First-principles data

vdW-DF-cx run on Bi2MnTe4 in R-3m finished: elastic stiffness constant C33 = 46.5 GPa, elastic stiffness constant C44 = 27.4 GPa, elastic stiffness constant C66 = 23.5 GPa
BLYP run on LiZnN in F-43m finished: atomic volume = 10.3 A^3/atom [measured: volume = 9.67 Å³/atom (diffraction)]
revPBE+D3 run on full-Heusler Ni2ZrSn finished: atomic volume = 15.0 A^3/atom [measured: volume = 15.45 Å³/atom (diffraction)]
BLYP run on A15 Cr3Ga finished: E_form = 0.05 eV/atom [measured: formation enthalpy = -47.2 kJ/mol, or -0.1223 eV/atom (powder, 298 K, direct synthesis calorimetry)]
BLYP run on La2MgTiO6 in P2_1/c finished: a-axis length = 5.635 Å, lattice constant b = 5.730 Å, lattice constant c = 9.781 Å, lattice parameter β = 125.11 ° [measured: a = 5.564 Å (powder XRD, on the paper's own axes)]
vdW-DF2 run on BaCuSeF in P4/nmm finished: E_form = -2.19 eV/atom
DFT (PBEsol) run on Cd2SnO4 in Pbam finished: a-axis length = 5.571 Å, lattice constant b = 9.930 Å, lattice constant c = 3.199 Å [measured: a = 5.546, b = 9.888, c = 3.193 Å (diffraction, on the paper's own axes)]
r2SCAN0 run on cubic BSb finished: computed smallest direct band-gap energy Eg,dir = 4.36 eV
r2SCAN+D4 run on elpasolite Cs2NaFeCl6 (remark: the highest polar mode's) finished: transverse optical phonon frequency at the Γ point = 249 cm-1
r2SCAN+rVV10 run on CsNbB2O6 in Pmn2_1 finished: E_form = -2.75 eV/atom
r2SCAN meta-GGA run on spinel-type K2Hg(CN)4 finished: bulk modulus = 17 GPa
HSE06 hybrid DFT run on alpha-Fe finished: spin moment of iron = 3.10 Bohr magnetons [measured: ordered moment = 2.2 μB (bcc, for Fe, 0 K, neutron diffraction)]